Computed values

We ran the study of doping limits (r2SCAN, against HSE06's band edges) on Ag2Te3O8 in P-1, triclinic and found that its p-type doping limit above the VBM is 0.74 eV. We ran r2SCAN+U on CeV2O7 in Pa-3 and found that its bulk modulus K is 64 GPa. We ran DFT-r2SCAN on CsSc6Ir6Al2Te2 in P-4m2, tetragonal and found that its bulk modulus K is 68 GPa. We ran DFT-r2SCAN on TiNi6Pt4ZnAl8 in P4/mmm and found that its modulus of elasticity in shear is 77 GPa and its elastic modulus (E) is 203 GPa. When ditungsten carbide in P4/nmm, tetragonal is calculated with vdW-DF-cx, the E_form is 0.01 eV per atom. In experiments on W2C (hexagonal), the formation enthalpy is -26.4 kJ/mol (298 K). We ran DFT-r2SCAN on Sr3Lu4O9 in R32, rhombohedral and found that its E_form is -3.48 eV per atom. We ran DFT-r2SCAN on the BaAuSi (100) surface in P213, cubic and found that its surface energy per unit area is 0.78 J m⁻². When ScMoGa5Ge in Cmmm, orthorhombic is calculated with DFT-r2SCAN, the bulk modulus K is 116 GPa. We ran DFT-r2SCAN on Ca3Ga2V3O12 in Ia-3d (remark: the magnetic order is undecided) and found that its maximum local magnetic moment is 0.73 μ_B, its volume magnetization μ0M is 0.15 T and its energy gain of the FM state over the most stable alternative spin configuration is 1 meV per magnetic atom. We ran DFT-r2SCAN on Pt2In2Al in P-3m1, trigonal and found that its bulk modulus K is 142 GPa. We ran DFT-HSE06 on tetragonal yttrium oxyfluoride in P4/nmm, tetragonal and found that its calculated electronic band gap is 6.64 eV. Experimentally, YOF (R-3m) has a band gap of 7.2 eV (powder). We ran r2SCAN+rVV10 on TlBa6Ru4NbO18 in P-3m1, trigonal (face: (0 0 1)) and found that its relative area of the {0001} form in the equilibrium morphology is 65 %. We ran r2SCAN+rVV10 on TiTa2Si6 in C222, orthorhombic and found that its modulus of elasticity in shear is 152 GPa and its elastic modulus (E) is 358 GPa. We ran DFT-r2SCAN on CrZr2V2O12 in Pbcn, orthorhombic and found that its magnetic moment per atom is 0.00 μB per atom. When Zr2GeSeS4 in Pnma, orthorhombic is calculated with the study of doping limits (r2SCAN+rVV10, against HSE06's band edges), the p-type doping limit above the VBM is -0.41 eV and the n-type doping limit below the conduction band minimum is -0.01 eV. When LaB2C in R-3m is calculated with DFT-PBEsol, the magnetic moment per atom is 0.00 μB per atom. When KAlSb4 in Pnma, orthorhombic is calculated with DFT-HSE06, the calculated electronic band gap is 0.76 eV. When the Li3Zn4VS8 (110) surface in P-4, tetragonal is calculated with DFT-r2SCAN, the E_vac − E_VBM is 5.83 eV. We ran DFT-r2SCAN on NiPd2Si3 in Pnma, orthorhombic and found that its E_form is -0.48 eV per atom. When Hg3Zn7Si10As20 in C2 is calculated with DFT-r2SCAN, the ρ_calc is 5.31 g/cc, the decomposition energy (negative if stable) is 19 meV atom⁻¹ and the cohesive energy (E_coh) is 3.10 eV per atom. We ran DFT-r2SCAN on LaSiO3 in P21/c and found that its mean atomic volume is 17.7 Å^3/atom. We ran DFT-r2SCAN on MgCd2O3 in P-3m1, trigonal and found that its ρ_calc is 6.97 g/cc, its decomposition energy (negative if stable) is 52 meV atom⁻¹ and its cohesive energy (E_coh) is 3.84 eV per atom. When the La2Ta2C3 (101) surface in C2/m, monoclinic is calculated with DFT-r2SCAN, the surface energy per unit area is 1.57 J m⁻². When B2AsP in P-4m2, tetragonal is calculated with DFT-HSE06, the calculated lowest direct bandgap is 1.71 eV.